Simulation summary

| crystal | space group | case | experiment | theory | remark | result |
|---|---|---|---|---|---|---|
| PbHgSeTe | R3m, #160 | - | - | SCAN | doubtful: it includes the strain energy of another functional's geometry | E_form -0.23 eV/atom |
| MgCu₅O₆ | Cm, #8 | - | - | MACE-MPA-0 (machine-learned potential) | - | Voigt–Reuss–Hill shear modulus 16.76 GPa; VRH-averaged elastic modulus E 48.14 GPa; νH 0.436; polycrystalline longitudinal sound velocity 5.351 km s⁻¹; polycrystalline transverse sound velocity 1.800 km s⁻¹; Debye temperature from elastic constants 268.4 K |
| FeCoPd₂B₂ | Fmm2, #42 | in the FeCoNi₂B₂ lattice | - | DFT (PBEsol) | - | net spin moment 0.34 μB/atom |
| MgCo₆Ge₆ | P6/mmm, #191 | (101̄0) in-plane biaxial strain of +1% | unstrained MgCo6Ge6 (P6/mmm): a = 5.071, c = 7.745 Å (diffraction) | DFT (PBEsol) | - | c 7.700 Å; calculated density 8.097 g/cm³; average nearest-neighbor distance 2.434 Å; minimum first-shell distance around Ge 2.398 Å; longest Ge bond length in the first coordination shell 2.609 Å; εzz (z normal to the (101̄0) plane) -0.625 % |